Computed values

trigonal HfSnSe3Te in P3m1 / rVV10 / lowest optical phonon at the zone centre (negative if imaginary): 21.06 cm⁻¹
orthorhombic CoNiAgIr in Pmm2, +1% uniaxial deformation along [010] / r²SCAN / volume: 13.7 Å³/atom
orthorhombic W2RuAl in Cmmm / LDA (VWN) / calculated band gap: 0.00 eV
tetragonal NiAgAl4 in P4/mmm / r²SCAN+rVV10 / density of states within about 0.2 eV of the Fermi level: 0.347 states/eV per atom
tetragonal KInS2 in I-4m2 / PET-OMat-S+D3(BJ) (machine-learned potential) / shear modulus (Hill average): 15.70 GPa / Young's modulus (Hill average): 40.95 GPa / elastic constant C11: 83.99 GPa / elastic constant C12: 5.71 GPa / elastic constant C13: 17.67 GPa / elastic constant C33: 63.41 GPa
orthorhombic MgHgSe2 in Pmn21 / SevenNet-l3i5 (machine-learned potential) / volume: 26.7 Å³/atom
trigonal Na2BaO2 in P-3m1 / r²SCAN (remark: doubtful) / hole mass (harmonic mean over directions): 1.821 m_e
monoclinic Bi3GaP4 in Pm, in the unit cell of In3GaP4 / HSE / calculated band gap: 0.00 eV
rhombohedral MgRh5 in R32 / GGA-PBEsol (remark: without LO-TO splitting) / top optical phonon: 335 cm-1
orthorhombic YNi4Si in Cmmm / LDA / calculated band gap: 0.00 eV
cubic barium silicide / r²SCAN / shear modulus (Hill average): 38.74 GPa / Young's modulus (Hill average): 94.91 GPa / elastic constant C11: 95.32 GPa / elastic constant C12: 38.58 GPa / elastic constant C44: 47.74 GPa
cubic Mg2AlTaO6 in Fm-3m / r²SCAN / energy of formation: -2.70 eV/atom
tetragonal MgAg2TiS4 in I-4 / r²SCAN (remark: without LO-TO splitting) / top optical phonon: 407 cm-1
V4Ni in C2/m, +1.5% biaxial strain in the (001) plane / PET-OMat-S (machine-learned potential) / lowest optical phonon at the zone centre (negative if imaginary): 126.5 cm⁻¹
tetragonal magnesium thioindate in I-42m / LDA / volume: 23.7 Å³/atom; vs measured: MgIn2S4 (Fd-3m): volume = 21.80 Å³/atom (diffraction)
trigonal BeHg2Te3 in P3m1 / r²SCAN (remark: without LO-TO splitting) / top optical phonon: 458 cm-1
VS2 in R3m / HSE06+D3(BJ) / lowest optical phonon at the zone centre (negative if imaginary): 239.3 cm⁻¹
orthorhombic iron dicarbide in Pmmn / GGA-PBEsol / density of states within about 0.4 eV of the Fermi level: 0.540 states/eV per atom / spin polarisation near the Fermi level: -27.52 % / highest zone-centre vibration of the computed cell: 1456 cm⁻¹ / largest spin moment on one atom: 0.481 μB
tetragonal CuPtCd4 in P4/mmm / LDA (remark: doubtful) / energy of mixing from PtCd2 and CuCd2 in the Fm-3m structure: 5.374 meV/atom
NaInRuH6 in P312 / GGA-PBEsol / density: 4.020 g/cm³ / mean distance to the nearest neighbour: 1.792 Å / lattice constant a: 4.676 Å / lattice constant c: 5.343 Å / mean distance from the Na site to its 6 nearest neighbours: 2.236 Å
orthorhombic Sc2FeRuIn2 in Amm2, +1.2% uniaxial deformation along [100] / MACE-MPA-0 (machine-learned potential) / lowest optical phonon at the zone centre (negative if imaginary): 81.15 cm⁻¹
HfAuGa in F-43m / r²SCAN / volume: 20.1 Å³/atom
hexagonal AlB2N3 in P63mc, at 12 GPa / GLLB-SC / calculated band gap: 6.40 eV
Zr2TaSn in Cmcm / MACE-MPA-0 (machine-learned potential) / energy of formation: -0.25 eV/atom
trigonal WVS3Se in P3m1, (0001) biaxial strain, ε = +0.5% / r²SCAN+D3(BJ) / volume: 18.4 Å³/atom
trigonal Ga2Al2N3As in P3m1, (0001) biaxial strain, ε = +2% / HSE / density of states within about 0.2 eV of the Fermi level: 0.055 states/eV per atom / energy relative to the unstrained cell: 9.599 meV/atom / mean in-plane stress, positive in tension: 5.556 GPa
monoclinic Sr2PN in Cm / GGA-PBEsol / bulk modulus: 35 GPa
Cs2TiCl4Br2 in C2/m / PET-OMAD-S (machine-learned potential) / lowest optical phonon at the zone centre (negative if imaginary): 37.71 cm⁻¹
monoclinic lithium fluorosulfate in C2/m, (001) biaxial strain, ε = -1.5% / HSE06+D3(BJ) / calculated band gap: 8.24 eV
hexagonal MgZn5 in P-6m2 / HSE / calculated band gap: 0.00 eV; vs measured: MgZn5 (phase not stated): band gap = 0 eV (metallic, no gap)
orthorhombic PbSn3Te2Se2 in Cmmm / optB88-vdW (remark: doubtful: the cell and its end members may not have kept one structure) / energy of mixing from PbSn3Te4 and PbSn3Se4 in the Cmmm structure: 37.71 meV/atom
hexagonal Ta4InGeN2 in P-6m2 / HSE (remark: doubtful: it includes the strain energy of another functional's geometry) / energy of formation: -0.53 eV/atom